First-principles data

intermetallic UCo₂In [Fm-3m] | MACE-MPA-0 (machine-learned potential) | ΔEf 0.01 eV/atom
CrMn2Co [Fm-3m], +2.4% biaxial strain in the (110) plane | PET-OMat-S (machine-learned potential) | E_strain 12.70 meV per atom | half-trace of the in-plane stress tensor (compression negative) 7.020 GPa
SnGe₄S₂Te₃ [Cm] | DFT-HSE06 | computed bandgap energy 0.50 eV
BC8 silicon, +3% uniaxial deformation along [110] | DFT-r2SCAN | E_strain 8.712 meV per atom | σ (uniaxial, tension positive) 5.027 GPa
2H-tungsten telluride [P6₃/mmc], +0.75% uniaxial deformation along [11-20] | r²SCAN+rVV10 | volume 26.0 Å³ per atom
NiAuZn10 [Imm2] | PET-OMat-S (machine-learned potential) | volume 14.4 Å³ per atom
intermetallic CaLaGaPb [Amm2] | PET-OMat-S (machine-learned potential) | volume 30.6 Å³ per atom
TeAs2 [P-3m1], -0.75% uniaxial strain along [1-100] | rev-vdW-DF2 | E_strain 0.361 meV per atom | σ (uniaxial, tension positive) -0.608 GPa
C₆H₂Cl₄ [P2₁/c] | PET-MAD-S 1.6+D3(BJ) (machine-learned potential) (remark: doubtful: it relaxed to a cell whose proportions differ from the given one's by over 8%) | volume 16.0 Å³ per atom; vs experimental value: volume = 16.13 Å³/atom (295 K, diffraction)
strontium lanthanum tungsten oxide Sr₂LaWO₆ [C2/m], +1% (001) biaxial strain | DFT-r2SCAN | density of states within about 0.2 eV of the Fermi energy 0.446 states/eV per atom | E_strain 1.319 meV per atom | half-trace of the in-plane stress tensor (compression negative) 1.516 GPa
potassium sodium niobium oxide K₃NaNb₄O₁₂ [Im-3m] | HSE06+BSE | binding energy of the lowest Q = 0 exciton 0.359 eV
intermetallic Zr₂TaCu₃ [P4/mmm] | EAM (force field) | second-order elastic constant C44 71.76 GPa | polycrystalline Poisson's ratio ν (Hill average) 0.346